{"compound": "HgIn2(1 0 0) surface", "space_group": "I4/mmm", "system": "3.4 Å film", "method": "DFT (PBE)", "remark": "doubtful: it includes the strain energy of another functional's geometry", "specific surface energy [J/m2]": 0.58}
{"compound": "Co3Ir", "space_group": "Pm-3m", "method": "DFT (PBE)", "DOS near EF (about ±0.4 eV) [states/eV per atom]": 1.316, "degree of spin polarisation around EF [%]": -39.70, "maximum spin magnetic moment on a single atom [Bohr magnetons]": 1.778}
{"compound": "ScZnAlO4", "space_group": "R3m", "system": "substitutional silicon on the aluminum site, 1 in 4", "method": "DFT (PBEsol)", "calculated largest gap near EF [eV]": 2.930, "calculated E_gap (HOMO-LUMO) [eV]": 0.000}
{"compound": "β-Ga2O3(1 0 0) surface", "space_group": "C2/m", "system": "11.9 Å film", "method": "PBE0@PBE", "ionisation energy [eV]": 8.78}
{"compound": "beta-InSe", "expt.": "band gap 1.27 eV (300 K, optical absorption)", "method": "revPBE+D3", "calculated lowest direct bandgap [eV]": 0.461}
{"compound": "TaNbC2(11-20) surface", "space_group": "P-6m2", "system": "6.1 Å film", "method": "DFT (PBE)", "specific surface energy [J/m2]": 2.47}
{"compound": "Cd4S3Se", "space_group": "P3m1", "system": "neutral copper at an interstitial site, 32-atom cell", "method": "r2SCAN meta-GGA", "greatest distance moved by any host atom [Å]": 0.135}
{"compound": "Hg2SeTe(11-20) surface", "space_group": "P3m1", "system": "6.9 Å film", "method": "WC", "remark": "doubtful: it includes the strain energy of another functional's geometry", "specific surface energy [J/m2]": 0.13}
{"compound": "Ru2PAs(0 1 0) surface", "space_group": "Pmc2_1", "system": "13.0 Å film", "method": "DFT (PBEsol)", "DOS near EF (about ±0.2 eV) [states/eV per atom]": 0.522}
{"compound": "Pb3SO6", "space_group": "P2_1/m", "system": "nanosheet, 1 layer", "method": "HSE06@PBE", "ionisation energy [eV]": 6.75}
{"compound": "CaSc2ZrO6(0 1 0) surface", "space_group": "P2_1/c", "system": "7.7 Å film", "method": "DFT (PBE)", "CBM depth below vacuum [eV]": 2.54}
{"compound": "Ta2O5(0 1 0) surface", "space_group": "Cmmm", "system": "19.5 Å film", "expt.": "bulk Ta2O5 (Amm2): band gap 4.0 eV (powder, diffuse reflectance)", "method": "PBE0@PBE", "calculated lowest direct bandgap [eV]": 4.502}
{"compound": "AuAg9In2", "space_group": "P4/mmm", "system": "Pt substituting for Ag (site 3 of 4), 11.1% Pt", "method": "r²SCAN+rVV10", "DOS near EF (about ±0.4 eV) [states/eV per atom]": 0.301}
{"compound": "Li6VBr7Cl", "space_group": "I4mm", "method": "rSCAN", "remark": "doubtful: it includes the strain energy of another functional's geometry", "ΔHf [eV/atom]": -1.78}
{"compound": "RuPtCu2Al4", "space_group": "Cmm2", "method": "PET-OMat-S (machine-learned potential)", "ΔHf [eV/atom]": -0.61}
{"compound": "Sn2GePb", "space_group": "P3m1", "method": "PET-OMat-S (machine-learned potential)", "atomic volume [Å^3/atom]": 35.0}